First-principles data

## Cd5Sr (space group F-43m)
HISS results
volume: 25.6 Å³ per atom

## CoCr2Rh4V (space group I4/mmm), at 3 GPa
SevenNet-0 (machine-learned potential) results
volume: 13.1 Å³ per atom

## AgC2Na (space group P42/mmc)
LDA results
volume: 20.2 Å³ per atom

## Ba3CdO4 (space group Amm2)
r2SCAN results
volume: 20.1 Å³ per atom

## Fe8Cd (space group I4/mmm)
r2SCAN results
volume: 12.7 Å³ per atom

## B-Ta2O5 (space group C2/c)
HSE06 results
volume: 12.0 Å³ per atom
observed: Ta2O5 (Pmmm): volume = 12.73 Å³/atom (diffraction)

## WMo5N3 (space group P3m1)
PBEsol results
volume: 11.8 Å³ per atom

## O3SiZn (space group R-3c)
HSE06 results
volume: 8.3 Å³ per atom
observed: O3SiZn (C2/c): volume = 11.05 Å³/atom (diffraction)

## CrCs2I6In (space group Fm-3m)
r2SCAN results
remark: not the ground state
volume: 43.2 Å³ per atom

## AgAl4Cu3O8 (space group R-3m)
AM05 results
volume: 10.2 Å³ per atom

## alpha-Li3N, +2% biaxial strain in the (0001) plane
r2SCAN+D4 results
volume: 11.2 Å³ per atom
observed: unstrained Li3N (P6/mmm): volume = 11.36 Å³/atom (diffraction)

## GaIr4La2Si3 (space group P-4m2)
HSE06 results
volume: 17.7 Å³ per atom

## Mg2O4Si (space group I-42d)
SevenNet-l3i5 (machine-learned potential) results
volume: 11.6 Å³ per atom
observed: Mg2O4Si (Pnma): volume = 10.31 Å³/atom (77 K, diffraction)

## Cd2MnN4P (space group Fmm2)
HISS results
volume: 12.2 Å³ per atom

## CoPd3 (space group R-3m), at 15 GPa
LDA results
volume: 12.6 Å³ per atom

## La3Ta2N5O2 (space group I4/mmm)
MACE-MPA-0 (machine-learned potential) results
volume: 14.4 Å³ per atom

## C2H6Cl5TaTe (space group Cmc21)
r2SCAN+D3(BJ) results
volume: 17.5 Å³ per atom
observed: volume = 17.25 Å³/atom (100 K, diffraction)

## Co3Ni (space group R-3m)
MACE-MPA-0 (machine-learned potential) results
volume: 10.9 Å³ per atom

## SrAl2O4 (space group Ama2)
HSE06 results
volume: 13.9 Å³ per atom
observed: SrAl2O4 (P21): volume = 13.71 Å³/atom (diffraction)

## Rh, +2% uniaxial strain along [110]
MEAM (force field) results
volume: 13.9 Å³ per atom
observed: unstrained Rh (Fm-3m): volume = 13.75 Å³/atom (diffraction)

## Na2Li2MgZnTe4 (space group Cm)
PBEsol results
volume: 26.5 Å³ per atom

## MgPRh5 (space group P4/mmm)
PBEsol results
volume: 14.0 Å³ per atom

## C4HfV2W (space group C2/m)
BEEF-vdW results
volume: 10.2 Å³ per atom

## LuFeZn4 (space group F-43m)
PBEsol results
volume: 14.6 Å³ per atom

## BiNaS2 (space group I41/amd), +0.5% uniaxial strain along [110]
MACE-MPA-0 (machine-learned potential) results
volume: 24.1 Å³ per atom

## Ta3Mo5 (space group Imm2)
HSE12s results
volume: 16.2 Å³ per atom

## β-MoSi2, -0.5% uniaxial strain along [11-20]
PET-MAD-S 1.6 (machine-learned potential) results
volume: 13.2 Å³ per atom
observed: unstrained MoSi2 (I4/mmm): volume = 13.42 Å³/atom (diffraction)

## CaCo2SiY (space group Imm2)
LDA results
volume: 16.8 Å³ per atom

## Cr2FeO6Sn (space group R3)
PBEsol results
volume: 10.4 Å³ per atom

## CoPtNi2Si4 (space group Fmm2), I4mm order with 100% unlike pairs
r2SCAN results
volume: 12.0 Å³ per atom

## Ag3Re5 (space group Cmm2)
HSE06 results
volume: 15.7 Å³ per atom

## Ni2P2Zr (space group I4/mmm)
PET-OMat-S (machine-learned potential) results
volume: 13.1 Å³ per atom